Calculated properties

Ca₂LaNbO₆ [Pc], substitutional Hf impurity at the Nb site (Hf_{Nb}), 1 out of 4 by HSE06 hybrid DFT (remark: doubtful: the cell isn't fully relaxed) => theoretical widest DOS gap near the Fermi level EF 3.763 eV, theoretical gap between the highest occupied and lowest unoccupied levels 1.488 eV, M_tot per cell 1 Bohr magnetons, maximum atom-resolved spin moment 0.745 Bohr magnetons
ordered Ga₀.₄Al₀.₆Sb [I4̄m2], neutral interstitial Sb (Sbᵢ), simulation box of 30 atoms by HSE06 hybrid DFT => theoretical widest DOS gap near the Fermi level EF 0.250 eV, theoretical gap between the highest occupied and lowest unoccupied levels 0.000 eV
Ba₃SrTa₂O₉ [P3̄m1] by GW (G0W0 from r²SCAN) => theoretical widest DOS gap near the Fermi level EF 5.251 eV, theoretical gap between the highest occupied and lowest unoccupied levels 5.251 eV
BeHg3Te4 [P-43m] by HSE06 hybrid DFT => theoretical widest DOS gap near the Fermi level EF 0.844 eV, theoretical gap between the highest occupied and lowest unoccupied levels 0.844 eV
wolframite-type NiMoO₄, substitutional Pb impurity at the Ni site (Pb_{Ni}), 1 out of 4 by r²SCANh (remark: not the ground state) => theoretical widest DOS gap near the Fermi level EF 1.972 eV, theoretical gap between the highest occupied and lowest unoccupied levels 1.972 eV, M_tot per cell 6 Bohr magnetons, maximum atom-resolved spin moment 1.744 Bohr magnetons; vs lab value: undoped NiMoO4 (P2/c): band gap = 1.7 eV (polycrystal, 295 K, optical reflectance edge)
BaHBr₂ [P2/m] by r2SCAN meta-GGA => theoretical widest DOS gap near the Fermi level EF 5.197 eV, theoretical gap between the highest occupied and lowest unoccupied levels 5.197 eV
TiS₂, substitutional Cl impurity at the S site (Cl_{S}) in a sheet, 1 out of 24 by HSE06 hybrid DFT => theoretical widest DOS gap near the Fermi level EF 0.915 eV, theoretical gap between the highest occupied and lowest unoccupied levels 0.000 eV
Ca₂MnI₆, 2D sheet by HSE06 hybrid DFT => theoretical widest DOS gap near the Fermi level EF 4.330 eV, theoretical gap between the highest occupied and lowest unoccupied levels 4.330 eV, maximum atom-resolved spin moment 4.560 Bohr magnetons
TlMnSbI₆ [P312], neutral Li in an interstitial position (Liᵢ), simulation box of 27 atoms by WC => theoretical widest DOS gap near the Fermi level EF 1.449 eV, theoretical gap between the highest occupied and lowest unoccupied levels 0.000 eV
NiAs-type MgTe [P6₃/mmc], substitutional Rh impurity at the Mg site (Rh_{Mg}), 1 out of 18 by SCAN+rVV10 => theoretical widest DOS gap near the Fermi level EF 0.246 eV, theoretical gap between the highest occupied and lowest unoccupied levels 0.000 eV; vs lab value: undoped MgTe (zincblende, F-43m): band gap = 3.4 eV (direct, low temperature)
Ag₂HgSnS₃Se [Cm], substitutional Cl impurity at the S site (Cl_{S}) (site 1 of 2), 1 out of 12 by HSE06 hybrid DFT => theoretical widest DOS gap near the Fermi level EF 0.685 eV, theoretical gap between the highest occupied and lowest unoccupied levels 0.000 eV
YGa2AlN4 [Pmm2] by HSE06 hybrid DFT => theoretical widest DOS gap near the Fermi level EF 2.806 eV, theoretical gap between the highest occupied and lowest unoccupied levels 2.806 eV